Q: What does r2SCAN give for LuB2C4 [Cmmm]?
A: The theoretical band gap Eg is 0.0 eV.

Q: What does r2SCAN give for Ag2Fe4Se2S5 [C2]?
A: The theoretical band gap Eg is 0.9 eV.

Task: estimate the HSE06 result for Hf2SnO2S4 [P-3m1].
Answer: theoretical band gap Eg 2.4 eV

Task: estimate the DD-r²SCANH with spin-orbit coupling result for LiBaAlF6 [P-31c].
Answer: theoretical band gap Eg 13.0 eV

Task: estimate the r²SCAN+rVV10 result for Cs2CaSnTe4 [I-42m].
Answer: theoretical band gap Eg 1.6 eV

Q: What does r2SCAN give for MoOs6Si3 [P4mm]?
A: The theoretical band gap Eg is 0.0 eV.

Task: estimate the HSE06 result for Sr5Ta4O15 [P-3c1].
Answer: theoretical band gap Eg 5.0 eV
Measurements on Sr5Ta4O15 (P-3m1) find a band gap of 4.51 eV (powder, optical absorption).

Task: estimate the HSE06 result for Ti3Ir3Bi2Sb [P3m1].
Answer: theoretical band gap Eg 1.6 eV

Task: estimate the HSE06 result for calcium hexafluoroplumbate(IV) (CaPbF6) [Fm-3m].
Answer: theoretical band gap Eg 6.1 eV

Q: What does r2SCAN give for Mn2Zr6N7 [P4/mmm]?
A: The theoretical band gap Eg is 0.0 eV.

Q: What does r2SCAN give for Ti2WB6 [P6/mmm]?
A: The theoretical band gap Eg is 0.0 eV.

Task: estimate the HSE06 result for AcCuMgSe3 [Cmcm].
Answer: theoretical band gap Eg 2.0 eV